Computed values

formula, symmetry, experimental value, theory, result
CaBiPuO6, P-31c, -, DFT-r2SCAN, magnetic moment on the plutonium atom 1.18 μ_B; magnetic moment on the oxygen atom -0.07 μ_B
LiIn₂PuBr₆, #148, -, r²SCAN+rVV10, magnetic moment on the plutonium atom 4.79 μ_B
Ba2SrCa6, C2/m, -, DFT-r2SCAN, magnetic moment on the strontium atom 0.09 μ_B
MnCo₃, #71, "Co0.75Mn0.25 (alloy, Fm-3m): ordered moment 0.21 μB (for Mn, average moment)", DFT-r2SCAN, magnetic moment on the manganese atom 3.37 μ_B
Ba₃UTe₇, #44, -, r²SCAN+rVV10, magnetic moment on the uranium atom 2.14 μ_B
AgCrI₄, #12, -, r²SCAN+U+rVV10, magnetic moment on the chromium atom 3.29 μ_B
La₂Ru₂I, #194, -, r²SCAN+rVV10, magnetic moment on the ruthenium atom 0.66 μ_B
Pd3Pt3Zn, P63/m, -, DFT-r2SCAN, magnetic moment on the palladium atom 0.18 μ_B; magnetic moment on the platinum atom 0.26 μ_B
C₂₂H₂₈MnN₆O₁₀S₂, #2, -, r²SCAN+rVV10, magnetic moment on the manganese atom 4.26 μ_B
EuIrTlH6, F-43m, -, DFT-r2SCAN, magnetic moment on the europium atom 6.83 μ_B
C₂₆H₃₈CuN₄O₈, #1, -, r²SCAN+rVV10, magnetic moment on the copper atom 0.66 μ_B
CaNpTiO₆, #163, -, DFT-r2SCAN, magnetic moment on the neptunium atom 1.01 μ_B; magnetic moment on the oxygen atom -0.04 μ_B
Ti₂VAl, #63, -, DFT-r2SCAN, magnetic moment on the titanium atom -0.16 μ_B; magnetic moment on the vanadium atom 1.94 μ_B; magnetic moment on the aluminum atom -0.03 μ_B
CoPd6Cu, Fm-3m, -, DFT-r2SCAN, magnetic moment on the cobalt atom 2.29 μ_B; magnetic moment on the palladium atom 0.30 μ_B
Hf₃RuAl₃Ge₂, #189, -, DFT-r2SCAN, magnetic moment on the hafnium atom 0.05 μ_B
ZrTi₃Zn₈, #156, -, DFT-r2SCAN, magnetic moment on the zirconium atom 0.50 μ_B
Sc₂CoNi, #123, -, DFT-r2SCAN, magnetic moment on the scandium atom -0.20 μ_B; magnetic moment on the cobalt atom 1.32 μ_B; magnetic moment on the nickel atom 0.37 μ_B
CuCd(SeO₃)₂, #14, -, r²SCAN+U, magnetic moment on the copper atom 0.71 μ_B
TlCu2O2(SeO4)2, C2/m, -, DFT-r2SCAN, magnetic moment on the copper atom 0.05 μ_B
CaY₂, #139, -, DFT-r2SCAN, magnetic moment on the calcium atom -0.05 μ_B; magnetic moment on the yttrium atom 0.23 μ_B
Na₂Co(NO₃)₄, #14, -, r²SCAN+U, magnetic moment on the cobalt atom 2.59 μ_B
Fr₃FeCl₅, #140, -, r²SCAN+U+rVV10, magnetic moment on the iron atom 3.49 μ_B
Na3CePu2S6, C2/m, -, DFT-r2SCAN, magnetic moment on the cerium atom 1.01 μ_B; magnetic moment on the plutonium atom 4.73 μ_B
NiMnV₄O₁₂, #5, -, r²SCAN+U, magnetic moment on the nickel atom 1.70 μ_B; magnetic moment on the manganese atom 4.08 μ_B
Cr₂Co₅Ir, #38, -, DFT-r2SCAN, magnetic moment on the iridium atom 0.46 μ_B
FePt₂, #63, -, DFT-r2SCAN, magnetic moment on the iron atom 3.41 μ_B
Ti₂CrNi, #123, -, DFT-r2SCAN, magnetic moment on the titanium atom -0.35 μ_B; magnetic moment on the chromium atom 1.52 μ_B; magnetic moment on the nickel atom -0.12 μ_B
CoPtF6, P-31c, -, r²SCAN+U, magnetic moment on the cobalt atom 2.64 μ_B
C₁₀H₉ClCuN₂O₅, #12, -, r²SCAN+rVV10, magnetic moment on the nitrogen atom 0.05 μ_B; magnetic moment on the copper atom 0.67 μ_B
CoIr₃, #25, -, DFT-r2SCAN, magnetic moment on the cobalt atom 2.17 μ_B
CsRbNpCl₆, #163, -, r²SCAN+rVV10, magnetic moment on the neptunium atom 2.86 μ_B
Na₂BaVSe₄, #121, -, r²SCAN+rVV10, magnetic moment on the vanadium atom 0.99 μ_B; magnetic moment on the selenium atom -0.03 μ_B